Simulation summary

SrSeO3 (P21/m), (100) surface, 12.6 Å film | DFT-LDA | theoretical minimum direct band gap 3.822 eV
monoclinic zirconium trisulphide (#11), 2D slab, thickness 1 layer | rVV10 | theoretical minimum direct band gap 1.252 eV [experiment: bulk ZrS3 (ZrSe3 type, P21/m): smallest direct gap 2.57 eV (single crystal, E perpendicular to b, optical absorption)]
rhombohedral bismuth triselenide(0001) (#167), slab thickness = 6.5 Å | HSE06 hybrid DFT | theoretical minimum direct band gap 1.493 eV [experiment: bulk Bi2Se3 (quintuple-layer structure, R-3m): band gap 0.3 eV (ARPES)]
trigonal germanium(II) iodide (#164), 2D slab, 2-layer | HSE12s | theoretical minimum direct band gap 2.885 eV
GaB2As2Sb (Imm2), (100) surface, 7.1 Å film | DFT (PBEsol) | theoretical minimum direct band gap 0.223 eV
Ca2SnTe3 (Immm), (100) surface, 8.9 Å film | HISS | theoretical minimum direct band gap 1.344 eV
rhombohedral Sr2PtNiO6(11-20) (#148), slab thickness = 8.3 Å | HSE06 hybrid DFT (remark: doubtful) | theoretical minimum direct band gap 0.459 eV
RbLiZnO2 (C2/m), (100) surface, 14.3 Å film | HISS | theoretical minimum direct band gap 3.361 eV
Y2SSe2 (Immm), (010) surface, 5.6 Å film | LDA (VWN) | theoretical minimum direct band gap 1.728 eV
MgCdZnS3 (Imm2) | r2SCAN meta-GGA | theoretical minimum direct band gap 2.492 eV
Bi2S3 (R-3c), (0001) surface, 6.2 Å film | DFT (PBEsol) | theoretical minimum direct band gap 1.159 eV [experiment: Bi2S3 (Pnma): smallest direct gap 1.7 eV (electrodeposited film)]
orthorhombic PbCd3Se2Te2 (#38) | HSEsol | theoretical minimum direct band gap 1.936 eV
rhombohedral Pb4S2SeTe(10-10) (#166), slab thickness = 6.2 Å | HSE12 | theoretical minimum direct band gap 0.993 eV
orthorhombic Ra2PdO3(001) (#71), slab thickness = 13.5 Å | HSE12s | theoretical minimum direct band gap 2.485 eV
monoclinic Sr2SnS3(001) (#15), slab thickness = 11.9 Å | HISS | theoretical minimum direct band gap 2.700 eV
monoclinic Cu2CdGeS3Te (#8) | HSE06 hybrid DFT | theoretical minimum direct band gap 1.265 eV
rhombohedral Sn2Ge3Se2Te3 (#160) | r2SCAN meta-GGA | theoretical minimum direct band gap 0.626 eV
rhombohedral MgBe2Zn2S5 (#160) | SCAN+rVV10 | theoretical minimum direct band gap 3.297 eV
CsLiSeO4 (F-43m), (110) surface, 8.6 Å film | DFT (PBEsol) | theoretical minimum direct band gap 3.575 eV
CsHSe (P21/m), (010) surface, 11.1 Å film | HSE06 hybrid DFT | theoretical minimum direct band gap 3.617 eV
tetragonal Hg2ZnSTe2(100) (#119), slab thickness = 10.9 Å | DFT (PBEsol) | theoretical minimum direct band gap 0.536 eV
trigonal K2Mg2Si2O7(10-10) (#162), slab thickness = 4.4 Å | DFT-LDA | theoretical minimum direct band gap 3.521 eV
trigonal NbCoTe2 (#156), 2D slab, thickness 1 layer | DFT-LDA | theoretical minimum direct band gap 0.318 eV
trigonal RbMgRhCl6(11-20) (#149), slab thickness = 9.4 Å | HSE06 hybrid DFT | theoretical minimum direct band gap 2.559 eV
monoclinic Ge2Bi2Se5(010) (#8), slab thickness = 5.7 Å | r2SCAN meta-GGA | theoretical minimum direct band gap 1.546 eV
monoclinic K2PbSSe(010) (#11), slab thickness = 8.6 Å | HISS | theoretical minimum direct band gap 2.868 eV
orthorhombic Rb2PtAs2 (#63) | r2SCAN meta-GGA | theoretical minimum direct band gap 0.743 eV
tetragonal Tl2ZnSiTe4(100) (#121), slab thickness = 12.5 Å | vdW-DF2 | theoretical minimum direct band gap 0.783 eV
rhombohedral zinc monoxide(11-20) (#160), slab thickness = 9.7 Å | DFT (PBEsol) | theoretical minimum direct band gap 1.206 eV [experiment: bulk ZnO (wurtzite, P63mc): band gap 3.2 eV]
rhombohedral MgZn4S4Te (#160) | HISS | theoretical minimum direct band gap 1.652 eV | direction-averaged hole mass mh (harmonic mean) 0.327 m₀
rhombohedral RbSbTe2 (#160) | HISS | theoretical minimum direct band gap 1.865 eV | direction-averaged hole mass mh (harmonic mean) 0.859 m₀
tetragonal zirconium orthogermanate(101) (#88), slab thickness = 4.4 Å | HSE06 hybrid DFT | theoretical minimum direct band gap 5.154 eV